hybrid DFT (HSE06) predicts that half-Heusler NiSnTi has a V/N of 17.0 A^3/atom. Experiment gives NiSnTi (F-43m) a volume of 17.47 Å³/atom (diffraction).

DFT (PBEsol) predicts that LiTiCoGe in F-43m has a V/N of 11.9 A^3/atom.

DFT (r2SCAN) gives the Fe-Rh compound Fe3Rh in P4/mmm, tetragonal a V/N of 12.6 A^3/atom.

DFT (r2SCAN) gives Fe2CoAl in Immm a V/N of 11.9 A^3/atom.

r2SCAN+rVV10 predicts that O7SeTe2 in Pmn2_1, orthorhombic has a V/N of 15.1 A^3/atom.

r2SCAN+rVV10 predicts that magnesium cadmium zinc oxide (MgCdZn2O4) in I-42m, tetragonal has a V/N of 12.7 A^3/atom.

DFT (r2SCAN) gives titanium nitride (Ti4N3) in Cmmm, orthorhombic a V/N of 10.7 A^3/atom.

DFT (PBEsol) gives calcium rhodium silicide (CaRhSi3) in I4mm, tetragonal a V/N of 16.9 A^3/atom.

hybrid DFT (HSE06) predicts that KFeSiO4 in P31c has a V/N of 15.6 A^3/atom.

DFT (r2SCAN) gives the Zr-Ir-Al compound ZrIrAl5 in P4/mmm, tetragonal a V/N of 16.9 A^3/atom.

DFT (r2SCAN) predicts that scandium zirconium nitride (ScZr3N4) in Pm-3m, cubic has a V/N of 11.9 A^3/atom.

r2SCAN+rVV10 predicts that copper magnesium telluride (Cu2MgTe2) in P-3m1, trigonal (spin-paired calculation) has a V/N of 21.5 A^3/atom.